Simulation summary

Crystal; Space group; Theory; Bulk modulus [GPa]; measured
1T-PtSe2; -; r2SCAN+D4; 42; -
BaYCuTe3; Cmcm; r2SCAN; 39; -
Gd2RuCd intermetallic; P4/mmm; r2SCAN; 71; -
zirconium arsenide (Zr3As2); Pnma; r2SCAN; 133; -
GeSiTi; Cmcm; r2SCAN; 124; -
AsOsSe; P21/c; r2SCAN; 157; -
Mg3HgTe4; R3m; r2SCAN+rVV10; 40; -
silver tin telluride (Ag2SnTe3); Imm2; r2SCAN+rVV10; 43; -
calcium platinum tin oxide (Ca7Pt24SnO48); Cmmm; r2SCAN; 206; -
lithium gadolinium palladium antimonide (LiGd4Pd2Sb); I4/mcm; r2SCAN; 60; -
Ir2MnGa; Fm-3m; r2SCAN; 238; -
HgZnSe2; R3m; r2SCAN; 56; -
gallium hafnium oxide (Ga2HfO5); Cmcm; r2SCAN; 170; -
Fe4GeAs3; Pm; r2SCAN; 85; -
LuY2O2Se2Br; I4mm; r2SCAN; 69; -
GeO6TeZn; P312; r2SCAN+rVV10; 160; -
Mg2Ag5In intermetallic; Pbam; r2SCAN; 82; -
G-phase Ge7Mg6Ni16; -; r2SCAN; 150; -
Y2Cu3Al5 intermetallic; Ibam; r2SCAN; 96; -
Co47Ga16Sn; Fmm2; r2SCAN; 177; -
calcium mercury nitride (Ca3HgN); Pm-3m; r2SCAN; 55; -
MgPd14Pt intermetallic; P4/mmm; r2SCAN; 179; -
O4SiZr; I41/amd; r2SCAN+rVV10; 232; bulk modulus 233.3 GPa (zircon, 293 K, resonant ultrasound spectroscopy)
Zr3N2; R-3c; r2SCAN; 206; -